Task: estimate the HSE06+D3 result for hexagonal WMoSe2S2 (P-6m2, #187).
Answer: volume 17.8 Å³/atom

Task: estimate the r²SCAN result for LaMg12 (I4/mmm).
Answer: volume 24.2 Å³/atom

Task: estimate the r²SCAN result for LiC5 (C2/m).
Answer: volume 8.3 Å³/atom

Task: estimate the HSE result for hexagonal Mo2CrB6P12 (P-62m, #189).
Answer: volume 13.1 Å³/atom

Task: estimate the r²SCAN result for tetragonal Cs2ThNi6P6 (I4/mmm, #139).
Answer: volume 19.1 Å³/atom

Task: estimate the r2SCAN+rVV10 result for tetragonal Ca2Bi (I4/mmm, #139).
Answer: volume 32.6 Å³/atom
As measured, it has a volume of 30.71 Å³/atom (diffraction).

Q: What does r²SCAN give for rhombohedral MgAu4Zn3 (R3, #146)?
A: The volume is 16.3 Å³/atom.

Task: estimate the HSE result for orthorhombic Sc(OCN)(OH)2 (Ima2, #46).
Answer: volume 13.3 Å³/atom

Task: estimate the r²SCAN result for tetragonal CaNiC (P4_2/mmc, #131).
Answer: volume 15.8 Å³/atom

Q: What does r2SCAN+U give for monoclinic LiNi4O8 (C2/m, #12)?
A: The volume is 10.2 Å³/atom.

Task: estimate the r2SCAN+U result for Zn2W3O8 (P63mc).
Answer: volume 11.1 Å³/atom

Task: estimate the r²SCAN result for cubic Pb2Si3O6(TeO3)2 (P2_13, #198).
Answer: volume 14.2 Å³/atom

Task: estimate the r²SCAN result for orthorhombic Ba2WO5 (Cmc2_1, #36).
Answer: volume 17.9 Å³/atom

Task: estimate the r²SCAN result for cubic LiMgPt (F-43m, #216).
Answer: volume 18.6 Å³/atom

Task: estimate the r2SCAN+rVV10 result for triclinic Sr2RuC18H18Br6 (P-1, #2).
Answer: volume 12.1 Å³/atom

Task: estimate the r²SCAN result for orthorhombic Lu2MoCo2 (Immm, #71).
Answer: volume 17.7 Å³/atom

Task: estimate the r2SCAN+rVV10 result for orthorhombic BiP2O6 (Ccce, #68).
Answer: volume 15.6 Å³/atom

Q: What does r2SCAN+rVV10 give for Ti2W (P-3m1)?
A: The volume is 16.2 Å³/atom.

Q: What does r²SCAN give for triclinic Sn17Ge2 (P1, #1) (non-spin-polarized)?
A: The volume is 35.7 Å³/atom.

Q: What does r²SCAN give for orthorhombic NaGeB6 (Imma, #74)?
A: The volume is 9.7 Å³/atom.

Q: What does r²SCAN give for triclinic Sc2Si3O9 (P-1, #2)?
A: The volume is 11.5 Å³/atom.

Task: estimate the r²SCAN result for LaGaAs2 (Cmc21).
Answer: volume 26.9 Å³/atom

Task: estimate the r2SCANh result for LaAgTi2O6 (P2/c).
Answer: volume 11.6 Å³/atom

Q: What does HSE06+D3 give for orthorhombic Sm2Te3 (Pnma, #62)?
A: The volume is 29.8 Å³/atom.

Task: estimate the r2SCAN+rVV10 result for monoclinic InSb3O6 (P2_1, #4).
Answer: volume 16.8 Å³/atom

Q: What does r2SCAN+D4 give for monoclinic HgSe (C2/c, #15)?
A: The volume is 27.6 Å³/atom.
As measured, HgSe (F-43m) has a volume of 27.98 Å³/atom (diffraction).

Task: estimate the r²SCAN result for tetragonal Li2NdAgBi (P4/nmm, #129).
Answer: volume 22.2 Å³/atom

Task: estimate the r²SCAN result for rhombohedral TiVC2 (R-3m, #166).
Answer: volume 9.5 Å³/atom

Task: estimate the r2SCAN+D4 result for tetragonal HgO (P4_1, #76).
Answer: volume 17.1 Å³/atom
Experiment gives HgO (Imm2) a volume of 16.13 Å³/atom (diffraction).

Task: estimate the r2SCAN+U result for PdF2-type NiF2 (Pa-3, #205).
Answer: volume 10.1 Å³/atom
As measured, NiF2 (P42/mnm) has a volume of 11.12 Å³/atom (diffraction).

Task: estimate the r²SCAN result for open-framework Si (Si24) (Cmcm).
Answer: volume 21.7 Å³/atom
When Si (Fd-3m) is measured, the volume is 20.02 Å³/atom (diffraction).

Q: What does rev-vdW-DF2 give for TlBaPbBiAsF5 (R3m)?
A: The volume is 22.7 Å³/atom.